Formula; Symmetry; Case; experimental value; Functional; Remark; Result
NiAg; P6̄m2, hexagonal; -; -; GGA-PBEsol; -; volume per atom 13.6 Å³/atom
Pb3Si5; Amm2; -; -; GGA-PBEsol; -; wavenumber of the lowest-lying optical phonon at the Brillouin zone centre (negative if imaginary) 13.17 cm^-1
SnGeSi₂O₈; Pm, monoclinic; (001)-plane biaxial strain: +1%; -; MACE-MPA-0 (machine-learned potential); -; "energy difference ΔE with respect to the unstrained lattice 2.250 meV per atom; mean in-plane stress (negative in compression) 3.755 GPa"
rutile TiO2; P42/mnm; -; band gap 3.1 eV (rutile, nominal reported gap); GW (G0W0@LDA); -; calculated band gap 3.13 eV
Cd₄SiS₆; Cc, monoclinic; -; band gap 2.75 eV (monoclinic); PBE+D4; -; calculated band gap 1.56 eV
Ge₅Si₉; R3m, rhombohedral; (101̄0)-plane biaxial strain: +1%; -; GGA-PBEsol; -; "c lattice constant 67.42 Å; density 3.441 g/cm^3; mean nearest-neighbour distance 2.383 Å; minimum distance from Ge to its nearest neighbors 2.394 Å; longest Ge bond length in the first coordination shell 2.468 Å; lattice strain perpendicular to the (101̄0) planes -0.500 %"
TiCo6Ge3Si3; P3m1; -2% biaxial strain in the (0001) plane; -; GGA-PBE; -; "average DOS within approximately ±0.4 eV of the Fermi level 0.740 states/eV per atom; spin polarization P close to the Fermi level -1.26 %; largest atomic spin magnetic moment 0.326 μ_B; energy difference ΔE with respect to the unstrained lattice 11.05 meV per atom; mean in-plane stress (negative in compression) -7.608 GPa"
TaAg₃; Pm3̄m, cubic; -; -; GGA-PBE; -; volume per atom 18.0 Å³/atom
4H-SiC; -; (0001)-plane biaxial strain: +2.4%; unstrained SiC (4-layer polytype, P63mc): electronic permittivity 6.56 (in the basal plane, long-wavelength limit of Cauchy fit to measured indices); GGA-PBE; -; "wavenumber of the lowest-lying optical phonon at the Brillouin zone centre (negative if imaginary) 190.4 cm^-1; average electronic part of the relative permittivity 7.253"
Rb2FCl; P4/mmm; -; -; PET-MAD-S 1.6 (machine-learned potential); -; B_0 20 GPa
HfZrSn₂Se₈; C2, monoclinic; (010)-plane biaxial strain: -2%; -; GGA-PBE; doubtful; direction-averaged hole mass m_h (harmonic mean) 0.659 m_0
RuCoNiSi6; I4mm; -; -; GGA-PBEsol; -; "a-axis lattice constant 3.790 Å; c lattice constant 16.84 Å; density 5.316 g/cm^3; mean nearest-neighbour distance 2.326 Å; minimum distance from Co to its nearest neighbors 2.293 Å; longest Co bond length in the first coordination shell 2.322 Å"
Li4AgF5; C2/m; +0.75% biaxial strain in the (001) plane; -; GGA-PBE; -; CBM effective mass 1.01 m_0
ZrCuInBi; P4/nmm; -1% biaxial strain in the (001) plane; -; GGA-PBE; -; "average DOS within approximately ±0.2 eV of the Fermi level 0.412 states/eV per atom; energy difference ΔE with respect to the unstrained lattice 2.363 meV per atom"
TiZn₂; P6₃/mmc, hexagonal; uniaxially strained by -1% along [112̄0]; unstrained TiZn2 (P63/mmc): volume 15.19 Å³/atom (diffraction); PET-OMat-S (machine-learned potential); -; volume per atom 15.1 Å³/atom
Si₃GeC₂; Cc, monoclinic; (001)-plane biaxial strain: +2.4%; -; GGA-PBEsol; doubtful: the gap is so narrow that the bands may be crossed or inverted; calculated lowest direct bandgap 0.052 eV
Ba2ZrSnO6; Fm-3m; +0.75% uniaxial strain along [111]; -; RPBE; doubtful; direction-averaged hole mass m_h (harmonic mean) 1.197 m_0
Zn2Ga3AlO8; R-3m; +1.5% biaxial strain in the (0001) plane, other dimensions held; -; PBE0@PBE; -; calculated lowest direct bandgap 5.167 eV
Co₂NiAgAl₄; Pmmm, orthorhombic; uniaxially strained by -1.5% along [100]; -; PET-OMat-S (machine-learned potential); -; volume per atom 12.9 Å³/atom
Sc₂CH₂; I4̄m2, tetragonal; -; -; r²SCAN; -; CBM effective mass 1.93 m_0
sphalerite (ZnS); -; +2% biaxial strain in (001), no Poisson relaxation; "unstrained ZnS (cubic, F-43m): electronic permittivity 5.1 (298 K); unstrained ZnS (sphalerite, F-43m): refractive index 2.368 (visible)"; GGA-PBEsol; -; "wavenumber of the lowest-lying optical phonon at the Brillouin zone centre (negative if imaginary) 259.8 cm^-1; average electronic part of the relative permittivity 6.094; n_∞ (orientational average) 2.469"
Zr₄Mo₂CN; P3̄m1, trigonal; -; -; PET-MAD-S 1.6 (machine-learned potential); -; volume per atom 16.3 Å³/atom
Mn6AlGaC2; Fm-3m; spins alternating (111) planes; -; r²SCAN; -; "average DOS within approximately ±0.2 eV of the Fermi level 0.856 states/eV per atom; largest atomic spin magnetic moment 2.577 μ_B"
Mg₆CuSn; Amm2, orthorhombic; +3% biaxial strain in (001), no Poisson relaxation; -; GGA-PBE; -; "average DOS within approximately ±0.2 eV of the Fermi level 0.418 states/eV per atom; mean in-plane stress (negative in compression) 2.534 GPa"